First-principles data

Task: estimate the PET-OMat-S (machine-learned potential) result for the Ta-Ru compound TaRu5 (Cmmm, No. 65) (remark: without LO-TO splitting).
Answer: highest phonon wavenumber at q = 0 (without LO–TO splitting) 222 cm⁻¹

Q: What does optB88-vdW give for Mg2HgZnSe4 (P-4m2)?
A: The formation energy per atom is -0.95 eV per atom.

Q: What does DFT-PBEsol give for BeZnGe2As4 (I-4) (+6.75% shear strain between [100] and [001])?
A: The lowest ω_opt(Γ) (< 0 if imaginary) is 79.12 cm⁻¹.

Task: estimate the WC result for B2 LuPd.
Answer: electronic density of states near the Fermi level (within about 0.2 eV) 0.537 states/eV per atom and Fermi velocity averaged over the Fermi surface 8.025 10⁵ m/s

Q: What does EAM (force field) give for the W-Mo compound W5Mo (Cmmm, No. 65)?
A: The mean atomic volume is 15.9 Å^3/atom.

Q: What does DFT-r2SCAN give for CsNaY2Se4 (P-6m2)?
A: The formation energy per atom is -2.01 eV per atom.

Task: estimate the DFT-HSE06 result for yttrium monoantimonide (P63/mmc, No. 194) (remark: doubtful).
Answer: electronic density of states near the Fermi level (within about 0.2 eV) 0.232 states/eV per atom and Fermi velocity averaged over the Fermi surface 4.625 10⁵ m/s

Q: What does SevenNet-0+D3(BJ) (machine-learned potential) give for MgZnSiO4 (Cmc21)?
A: The formation energy per atom is -2.35 eV per atom.

Task: estimate the DFT-PBEsol result for GeSe2 (I-42d).
Answer: lowest ω_opt(Γ) (< 0 if imaginary) 46.59 cm⁻¹, mean high-frequency relative permittivity 8.172, n∞ (orientational average) 2.859 and birefringence (ne − no) 0.099
In experiments on GeSe2 (phase not stated), the refractive index is 3.32 (at 589 nm, greatest principal value).

Q: What does DFT-HSE06 give for In3Ga3Sb2P4 (Cm) (+1.6% biaxial strain in the (001) plane)?
A: The computed energy gap is 0.70 eV.

Q: What does optB86b-vdW give for AlPSSi (P3m1, No. 156)?
A: The computed energy gap is 0.95 eV.

Q: What does optB88-vdW give for Zn2PtAg (P4/mmm)?
A: The mean atomic volume is 15.4 Å^3/atom.

Task: estimate the GFN1-xTB (tight binding) result for In2Al2P3As (P-4m2) (remark: without LO-TO splitting).
Answer: highest phonon wavenumber at q = 0 (without LO–TO splitting) 369 cm⁻¹

Q: What does DFT-HSE06 give for CdHgZn2Te4 (Cm)?
A: The mean atomic volume is 32.0 Å^3/atom.

Task: estimate the DFT-PBEsol result for GaAl2P2As (I-4m2).
Answer: computed energy gap 1.39 eV

Task: estimate the DFT-HSE06 result for magnesium zinc yttrium oxide (MgZnY4O8) (F-43m, No. 216).
Answer: mean atomic volume 14.2 Å^3/atom

Q: What does DFT-HSE06 give for lanthanum iron germanide (LaFe2Ge2) (I4/mmm, No. 139) (remark: without LO-TO splitting)?
A: The highest phonon wavenumber at q = 0 (without LO–TO splitting) is 337 cm⁻¹.

Q: What does DFT-HSE06 give for scandium tungsten nitride (ScWN3) (Pm, No. 6)?
A: The computed minimum direct band gap is 1.411 eV and the hole effective mass (harmonic mean over directions) is 0.377 m_e.

Task: estimate the DFT-PBEsol result for strontium carbonate (Imm2, No. 44) (remark: without LO-TO splitting).
Answer: highest phonon wavenumber at q = 0 (without LO–TO splitting) 1444 cm⁻¹
In experiments on SrCO3 (Pnma), the highest zone-centre phonon is 1546 cm⁻¹ (298 K, Raman spectroscopy).

Q: What does DFT-PBEsol give for Br4Cl2HfTl2 (C2/m, No. 12)?
A: The electron effective mass is 1.28 m_e.

Q: What does DFT-HSE06 give for silver yttrium bismuth telluride (Ag2YBiTe4) (P2/m, No. 10)?
A: The computed energy gap is 0.31 eV.

Q: What does HSE06+BSE give for aluminium nitride (Fm-3m, No. 225) (-2.4% equibiaxial strain in (001))?
A: The n_BSE(589 nm) is 2.351.
In the lab, unstrained AlN (P63mc) shows a refractive index of 2.15 (at 413.3 nm).

Task: estimate the LDA (VWN) result for fluorite-type In2Pt (remark: doubtful).
Answer: electronic density of states near the Fermi level (within about 0.4 eV) 0.367 states/eV per atom

Task: estimate the PET-OMat-S (machine-learned potential) result for Cs2FI3V (Immm, No. 71).
Answer: lowest ω_opt(Γ) (< 0 if imaginary) 27.63 cm⁻¹